Calculated properties

| Formula | Space group | Method | Result | expt. |
|---|---|---|---|---|
| LaIr3 | R-3m, #166 | r2SCAN | lattice constant a 5.384 Å; lattice constant c 26.566 Å | a = 5.32, c = 26.34 Å (rhombohedral PuNi3 type, hexagonal setting, diffraction) |
| monoclinic NiP2 | - | r²SCANh | lattice constant a 6.466 Å; lattice constant b 5.560 Å; lattice constant c 5.586 Å; cell angle β 119.02 degrees | a = 6.374, b = 5.616, c = 5.629 Å (single crystal, 100 K, single-crystal X-ray diffraction, on the paper's own axes) |
| layered perovskite Sr2RuO4 | - | PBE | lattice constant a 3.878 Å; lattice constant c 12.890 Å | a = 3.864, c = 12.716 Å (diffraction) |
| tetragonal LaC2 | - | optB86b-vdW | lattice constant a 3.916 Å; lattice constant c 6.560 Å | a = 3.932, c = 6.574 Å (tetragonal CaC2-type, powder XRD) |
| K3SmGa3B12S12I | P6322, #182 | r2SCAN | lattice constant a 12.940 Å; lattice constant c 9.311 Å | a = 12.921, c = 9.318 Å (293 K, diffraction) |
| SrMgSnSe4 | Fdd2, #43 | vdW-DF2 | lattice constant a 22.678 Å; lattice constant b 22.696 Å; lattice constant c 13.855 Å | a = 21.76, b = 21.858, c = 13.406 Å (293 K, diffraction, on the paper's own axes) |
| KFeO2 | Pbca, #61 | r²SCAN+U | lattice constant a 5.590 Å; lattice constant b 11.221 Å; lattice constant c 15.939 Å | a = 5.577, b = 11.227, c = 15.89 Å (diffraction, on the paper's own axes) |
| NdFeO3 | Pnma | r²SCAN+rVV10 | lattice constant a 5.591 Å; lattice constant b 7.742 Å; lattice constant c 5.433 Å | a = 3.87 Å (perovskite, cubic or pseudocubic cell, on the paper's own axes) |